When tetragonal CoNi₅ (P4/mmm, no. 123) (uniaxial strain ∥ [110]: -1.6%) is calculated with HSE03 (remark: doubtful: this method may have relaxed the cell to another structure than the given one), the energy difference ΔE with respect to the unstrained lattice is 0.959 meV per atom and the applied uniaxial stress (σ > 0 for tension) is -1.557 GPa.
We ran PBEsol+DMFT on A15 trimolybdenum silicide (Pm3̄n, no. 223) and found that its highest long-lived on-site d-electron moment in the paramagnetic (PM) phase is 0.045 μ_B, its largest instantaneous d-shell magnetic moment is 1.736 μ_B and its quasiparticle mass renormalization is 1.089.
We ran optB86b-vdW on rhombohedral Cu₂MgSr (R3m, no. 160) and found that its electronic density of states near the Fermi level (within about 0.2 eV) is 0.478 states/eV per atom and its mean magnitude of the group velocity on the Fermi surface is 6.060 10⁵ m/s.
We ran vdW-DF-cx on ZrScInAl (I4/mmm) and found that its atomic volume is 20.3 Å³/atom.
We ran HSE06 hybrid DFT on CaY2S3O (Cm) and found that its B0 is 62 GPa.
When monoclinic Ag₆Zn (C2/m, no. 12) is calculated with rev-vdW-DF2 (remark: doubtful: it includes the strain energy of another functional's geometry), the formation energy from the elements is -0.02 eV/atom.
We ran r2SCAN meta-GGA on HfGe2 (Cmcm) (+1.5% biaxial strain in the (001) plane, other dimensions held) and found that its lowest ω_opt(Γ) (< 0 if imaginary) is 70.35 cm-1.
When tetragonal BCLa₄Pd₂Zn₂ (I4/mmm, no. 139) (uniaxial strain ∥ [100]: +2.4%) is calculated with r2SCAN+SOC, the electronic density of states near the Fermi level (within about 0.2 eV) is 0.583 states/eV per atom, the energy difference ΔE with respect to the unstrained lattice is 2.220 meV per atom and the applied uniaxial stress (σ > 0 for tension) is 1.257 GPa.
We ran GGA-PBEsol on tetragonal MgPt₅ (P4/mmm, no. 123) (constrained to the Pt₅Ag lattice) (remark: without LO-TO splitting) and found that its ω_max(Γ) is 288 cm-1.
When orthorhombic AlLaPd₂ (Pmmn, no. 59) (constrained to the SrPd₂Al lattice) is calculated with GGA-PBEsol, the ρ(300 K) is 34.8 μΩ cm.
When GaSeS (Pmna) is calculated with PET-OMat-S (machine-learned potential), the lowest ω_opt(Γ) (< 0 if imaginary) is 41.57 cm-1.
We ran TM on tetragonal LaN₂W (P4/mmm, no. 123) and found that its electronic density of states near the Fermi level (within about 0.2 eV) is 0.345 states/eV per atom and its mean magnitude of the group velocity on the Fermi surface is 6.541 10⁵ m/s.
When rhombohedral MgPb₄S₅ (R3m, no. 160) is calculated with GGA-PBEsol (remark: without LO-TO splitting), the ω_max(Γ) is 345 cm-1.
When tetragonal PdZr₈ (I4/mmm, no. 139) (constrained to the Ta₈Pd lattice) is calculated with GGA-PBEsol, the lowest ω_opt(Γ) (< 0 if imaginary) is 54.59 cm-1.
When TiNbC2 (R-3m) is calculated with AM05, the formation energy from the elements is -0.80 eV/atom.
When ZrTi2AgN (P4/mmm) (+1% uniaxial strain along [110]) is calculated with MGGAC, the electronic density of states near the Fermi level (within about 0.2 eV) is 0.775 states/eV per atom.
When orthorhombic Ni₂P₂Sm (Fmmm, no. 69) is calculated with HSEsol, the computed band-gap energy is 0.00 eV.
When monoclinic ordered InP₀.₂As₀.₄Sb₀.₄ (C2/m, no. 12) is calculated with HISS, the electronic density of states near the Fermi level (within about 0.2 eV) is 0.339 states/eV per atom.
When rhombohedral Pb₂SnTe₄Zn (R3m, no. 160) is calculated with GGA-PBEsol, the electronic density of states near the Fermi level (within about 0.2 eV) is 0.132 states/eV per atom.
When tetragonal copper cadmium germanium sulfide (I4̄2m, no. 121) is calculated with DFT-LDA, the hole conductivity effective mass (directional harmonic mean) is 0.256 mₑ.
When orthorhombic Pt₂Zr (Immm, no. 71) is calculated with r2SCAN+SOC, the atomic volume is 17.4 Å³/atom.
We ran vdW-DF2 on monoclinic ordered Ga₀.₅Al₀.₂₅In₀.₂₅As₀.₇₅Sb₀.₂₅ (Cm, no. 8) ((100)-plane biaxial strain: +1%) and found that its energy difference ΔE with respect to the unstrained lattice is 1.686 meV per atom and its direction-averaged in-plane stress σip (positive for tension) is 0.953 GPa.
We ran GGA-PBEsol on rhombohedral ordered Mg₀.₂₅Cd₀.₇₅Te₀.₇₅Se₀.₂₅ (R3m, no. 160) and found that its lowest ω_opt(Γ) (< 0 if imaginary) is 34.84 cm-1.
We ran DFT-LDA on cubic CuRh₂Si (Fm3̄m, no. 225) and found that its computed band-gap energy is 0.00 eV.
When PtTeF2 (P21/m) is calculated with rVV10, the lowest ω_opt(Γ) (< 0 if imaginary) is 37.23 cm-1.
We ran DFT-LDA on Ga2S3 (Imm2) and found that its atomic volume is 20.6 Å³/atom. Experiment gives Ga2S3 (Cc) a volume of 21.34 Å³/atom (294 K, diffraction).
We ran r2SCAN meta-GGA on rhombohedral ordered In₀.₅Ga₀.₅Se (R3m, no. 160) and found that its B0 is 29 GPa.
We ran r2SCAN+D4 on orthorhombic ordered Zn₀.₂₅Mg₀.₇₅Se₀.₂₅Te₀.₂₅S₀.₅ (Pmm2, no. 25) and found that its one-third of the trace of the high-frequency dielectric tensor is 4.725 and its direction-averaged n(0) is 2.174.
When Mg5STe4 (Imm2) is calculated with PET-OMAD-S (machine-learned potential), the formation energy from the elements is -0.93 eV/atom.
When CdHg3Te4 (I-42m) (at 2 GPa) is calculated with DFT-LDA, the lowest ω_opt(Γ) (< 0 if imaginary) is 13.88 cm-1.
We ran optB86b-vdW on hexagonal tantalum monophosphide (P6̄2m, no. 189) and found that its formation energy from the elements is -0.34 eV/atom.
We ran GGA-PBEsol on orthorhombic Rh₂Ti (Cmmm, no. 65) and found that its nearest-neighbor distance averaged over all atoms is 2.627 angstrom, its unit cell dimension a is 3.819 angstrom, its unit-cell parameter b is 11.83 angstrom, its cell length c is 3.714 angstrom and its average nearest-neighbor distance at the 12-coordinate Rh site is 2.698 angstrom.